{"formula": "Mg2Hf2Pt3", "sg": "R-3m", "case": "(10-11) surface, 7.8 Å film", "xc": "r2SCAN", "surface energy per unit area [J m⁻²]": 1.83}
{"formula": "Sr₂Bi₂O₂Te₃", "sg": "C2/m", "case": "neutral He at an interstitial site, 27 atoms per supercell", "xc": "HSE06", "calculated largest energy gap near the Fermi level [eV]": 1.233, "calculated energy of the lowest unoccupied state relative to the highest occupied state [eV]": 1.233}
{"formula": "TiMnRuSn", "sg": "F4̄3m", "xc": "PBEsol", "density of states N(E) averaged over approximately EF ± 0.4 eV [states/eV per atom]": 0.801, "spin polarisation near the Fermi level [%]": -71.59, "maximum local spin moment [μB]": 1.103}
{"formula": "CuCd2InS4", "sg": "I-42m", "xc": "PET-OMat-S (machine-learned potential)", "cell volume per atom [Å³ per atom]": 23.8}
{"formula": "CoNi₄Al₅", "sg": "C2/m", "case": "(100) face, t_film = 11.7 Å", "xc": "r2SCAN", "density of states N(E) averaged over approximately EF ± 0.2 eV [states/eV per atom]": 0.504}
{"formula": "Cs₃Bi₂Cl₉", "sg": "P321", "xc": "N12-SX", "calculated minimum direct band gap [eV]": 4.000, "observed": "Cs3Bi2Cl9 (Pnma): smallest direct gap 4.42 eV (295 K, continuum onset)"}
{"formula": "CdZn₃S₃Se", "sg": "Pma2", "xc": "r2SCAN", "lattice constant a [angstrom]": 7.904, "unit-cell edge length b [angstrom]": 7.881, "c-axis lattice parameter [angstrom]": 5.572}
{"formula": "Ta₂WMoS₈", "sg": "P6̄m2", "xc": "OFR2", "density of states N(E) averaged over approximately EF ± 0.4 eV [states/eV per atom]": 0.340}
{"formula": "Nb2Co2SiGe", "sg": "P-4m2", "xc": "HSE06", "calculated energy gap [eV]": 1.67}
{"formula": "LaZnSi", "sg": "P6₃/mmc", "case": "(112̄0) face, t_film = 6.3 Å", "xc": "BLYP", "electron work function [eV]": 2.91}
{"formula": "In6AlSb7", "sg": "I-4m2", "case": "neutral Sb vacancy (site 1 of 4), 28-atom cell, from the pure elements", "xc": "PET-OMat-S (machine-learned potential)", "ΔEf [eV]": 1.80}
{"formula": "kesterite-type Cu₂ZnSnS₄", "case": "Zn-site Rh, 1/4 substitution", "xc": "HSE06", "remark": "doubtful", "net magnetic moment of the simulation cell (spin only) [μB]": 1, "maximum local spin moment [μB]": 0.619}
{"formula": "CdHgTe₂", "sg": "I4̄2d", "case": "(110) face, t_film = 11.5 Å", "xc": "PBEsol", "conduction band minimum below the vacuum level [eV]": 4.22}
{"formula": "Rb₂CdO₂", "sg": "Pbcn", "case": "(010) face, t_film = 9.5 Å", "xc": "HSE06", "conduction band minimum below the vacuum level [eV]": 1.77}
{"formula": "LaScIn", "sg": "P4/nmm", "case": "(001) face, t_film = 7.8 Å", "xc": "PBEsol+SOC", "electron work function [eV]": 2.70}
{"formula": "In6TeS2Se3", "sg": "Cm", "case": "sheet, 1 layer", "xc": "rVV10", "remark": "doubtful", "conduction band minimum below the vacuum level [eV]": 4.65}